Formula & Space group & Method & Result & lab value \\
\hline
NaCaHCl2 & #129 & r2SCAN & avg. Bader charge (Na) 0.87 e; avg. Bader charge (Ca) 1.56 e; avg. Bader charge (H) -0.73 e; avg. Bader charge (Cl) -0.86 e & - \\
NbVMo intermetallic & #107 & r2SCAN & optical dielectric constant (real part, 633 nm) -3.6; imaginary dielectric function ε2(633 nm) 31 & - \\
Cs2RbSb2Br9 & #164 & r2SCAN+rVV10 & avg. Bader charge (Cs) 0.87 e; avg. Bader charge (Rb) 0.89 e; avg. Bader charge (Sb) 1.40 e; avg. Bader charge (Br) -0.60 e & - \\
Ca3Be2TiSi2As6O20 & #165 & r2SCAN & atomic volume 13.5 A^3/atom & volume 13.45 Å³/atom (diffraction) \\
LaYIrGa intermetallic & #38 & r2SCAN & n(La 5d) per atom summed over filled states 2.2; occupied La 5d band centre relative to EF -2.15 eV; n(La 4f) per atom summed over filled states 0.2; occupied La 4f band centre relative to EF -1.66 eV; n(Y 4d) per atom summed over filled states 1.9; occupied Y 4d band centre relative to EF -2.03 eV & - \\
Li3Fe2(AsO4)3 & #14 & r2SCAN+U shifted to the HSE06 gap & static refractive index n(0) 1.82; ε∞ 3.30; refractive index at a wavelength of 589 nm 1.86; long-wavelength birefringence 0.025; double refraction for 589 nm light 0.028; Abbe number (νd) 25 & - \\
Rb3CaV2F9 (rubidium calcium vanadium fluoride) & #164 & r2SCAN+U & Vzz at the Ca nucleus -0.34 ×10²¹ V/m²; ηQ(Ca) 0.00; magnitude of the Ca quadrupole coupling constant 0.337 MHz; Ca NQR frequency ν_NQR (highest line) 0.072 MHz; Vzz at the V nucleus 0.041 ×10²¹ V/m²; ηQ(V) 0.00 & - \\
Ra2YbAmO6 (radium ytterbium americium oxide) & #225 & r2SCAN & electron effective mass m* 7.70 m0 & - \\